Computed values

Mg2SSe in P3m1, #156, under 6 GPa
functional: mBJ
remark: doubtful
hole conductivity effective mass (directional harmonic mean): 0.845 m0

MnP-type GeNi
functional: WC
remark: doubtful: it includes the strain energy of another functional's geometry
ΔE_f: -0.4 eV atom⁻¹

CSi11 in P3m1
functional: DFT (PBEsol)
ΔE_f: 0.2 eV atom⁻¹

Fe2Ni8PdPt in Pm, #6
functional: DFT-LDA
average DOS within approximately ±0.4 eV of the Fermi level: 1.129 states/eV per atom
degree of spin polarisation around E_F: -52.28 %
largest single-site spin moment (m_max): 2.856 Bohr magnetons

H2O3Si2 in R-3, #148
functional: HSE06@PBE
calculated energy band gap: 8.1 eV

HfSSe in P3m1, #156
functional: DFT-LDA
ΔE_f: -1.5 eV atom⁻¹

C2HfSiTa2 in P3m1, #156
functional: DFT (PBE)
average DOS within approximately ±0.2 eV of the Fermi level: 0.414 states/eV per atom

BiBrHg2 in R-3m, #166, under 2 GPa
functional: DFT (PBE)
length of lattice vector a: 4.307 Å
ρ_calc: 9.731 g/cc
average distance from each atom to its closest neighbor: 3.058 Å
minimum first-shell coordination distance d_min of Hg: 3.025 Å
longest Hg bond length in the first coordination shell: 3.155 Å
dilatation ΔV/V: -5.927 %

MgSnAs2 in R3m, +3% uniaxial strain along [0001], other dimensions held
functional: SCAN
remark: doubtful
average DOS within approximately ±0.2 eV of the Fermi level: 0.058 states/eV per atom

half-Heusler ErNiSb in F-43m, #216, (001) in-plane biaxial strain of -2.25%, no out-of-plane cell relaxation
functional: DFT (PBEsol)
average band velocity magnitude at E_F: 0.508 10⁵ m/s
degree of spin polarisation around E_F: -92.90 %
largest single-site spin moment (m_max): 2.644 Bohr magnetons
mean in-plane stress σ_∥ (positive = tensile): -5.865 GPa

Ge7Si6Sn in R3, #146, +1.6% isotropic strain within the (0001) plane
functional: PBE0@PBE
calculated direct band gap: 2.199 eV

CoCu in Pm-3m, #221
functional: DFT-LDA
total magnetic moment per atom: 0.7 μ_B/atom

AlIn2Sb3 in P3m1, #156, [11-20] axis strained uniaxially by -2%
functional: DFT (PBE)
E_strained − E_unstrained: 2.248 meV per atom
applied uniaxial stress (σ > 0 for tension): -1.130 GPa

In2Ga3AlP6 in Cm
functional: DFT (PBEsol)
hole conductivity effective mass (directional harmonic mean): 0.277 m0

dhcp Pd
functional: DFT (PBEsol)
remark: without LO-TO splitting
maximum zone-center phonon frequency (no LO-TO splitting): 229 cm-1

HfZr in Pm-3m
functional: DFT (PBE)
remark: doubtful: it includes the strain energy of another functional's geometry
ΔE_f: 0.2 eV atom⁻¹

HgS2Zn in R3m, #160
functional: hybrid DFT (HSE06)
calculated direct band gap: 1.161 eV

GeSO3 in P21/m
functional: DFT (PBEsol)
ρ_calc: 3.367 g/cc
average distance from each atom to its closest neighbor: 1.649 Å
length of lattice vector a: 4.537 Å
lattice parameter b: 5.238 Å
cell length c: 6.703 Å
β angle of the conventional unit cell: 109.0 °

Ge4Ni2PdPt in Pm, #6, [100]–[010] shear strain: +3%
functional: vdW-DF-cx
average DOS within approximately ±0.2 eV of the Fermi level: 0.348 states/eV per atom

FeLa2O6Sc in R-3, #148, under 20 GPa
functional: DFT (PBEsol)
total magnetic moment per atom: 0.1 μ_B/atom

Al3InN4 in P3m1, #156, under 4 GPa
functional: DFT (PBEsol)
remark: without LO-TO splitting
maximum zone-center phonon frequency (no LO-TO splitting): 826 cm-1

Br2MnO2Ti in Pmm2, #25
functional: DFT (r2SCAN)
remark: doubtful: it includes the strain energy of another functional's geometry
ΔE_f: -2.2 eV atom⁻¹

CuO4Pr2 in I4/mmm, #139, uniaxial [100] strain of -3%, laterally clamped
functional: DFT (PBEsol)
remark: doubtful: the reference from which the result counts may be unsound
E_strained − E_unstrained: 9.877 meV per atom

Fe6Ge6Nb in P6/mmm, #191, ferromagnetic
functional: DFT (PBE)
length of lattice vector a: 5.025 Å
cell length c: 8.090 Å
ρ_calc: 8.108 g/cc
average distance from each atom to its closest neighbor: 2.523 Å
expt.: Fe6Ge6Nb (P6/mmm): a = 5.032, c = 8.047 Å (powder X-ray diffraction)

stannite Cu2ZnGeSe4 in I-42m, at 4 GPa
functional: DFT (r2SCAN)
atomic volume: 21 Å^3/atom
expt.: Cu2ZnGeSe4 (I-42m) at ambient pressure: volume = 21.73 Å³/atom (diffraction)

BaBe3O4 in P-62c, #190, lattice parameters set to SrBe3O4 values
functional: revPBE
calculated energy band gap: 4.7 eV

GeN2Zn in P2_1/c, #14, -0.75% isotropic strain within the (001) plane
functional: DFT-LDA
calculated direct band gap: 1.822 eV
expt.: unstrained GeN2Zn (beta-NaFeO2-type orthorhombic, Pna21): band gap = 3.4 eV (powder, UV-vis diffuse reflectance)

ZrNbCN in P4/mmm
functional: PET-MAD-S 1.6 (machine-learned potential)
remark: without LO-TO splitting
maximum zone-center phonon frequency (no LO-TO splitting): 549 cm-1

rock-salt ZnO in Fm-3m, -1% biaxial strain in the (110) plane
functional: SevenNet-l3i5 (machine-learned potential)
atomic volume: 10 Å^3/atom
expt.: unstrained ZnO (P63mc): volume = 11.90 Å³/atom (298 K, diffraction)

HgAs2O6 in P-31m
functional: PET-OMat-S (machine-learned potential)
remark: without LO-TO splitting
maximum zone-center phonon frequency (no LO-TO splitting): 690 cm-1

AsCdMg2P in P3m1, #156, (0001) in-plane biaxial strain of +2.4%, no out-of-plane cell relaxation
functional: DFT (PBE)
remark: without LO-TO splitting
maximum zone-center phonon frequency (no LO-TO splitting): 261 cm-1

full-Heusler MnNi2Sn, +1.6% isotropic strain within the (111) plane
functional: BLYP
average DOS within approximately ±0.2 eV of the Fermi level: 0.651 states/eV per atom
average band velocity magnitude at E_F: 4.405 10⁵ m/s
degree of spin polarisation around E_F: -28.83 %
largest single-site spin moment (m_max): 3.600 Bohr magnetons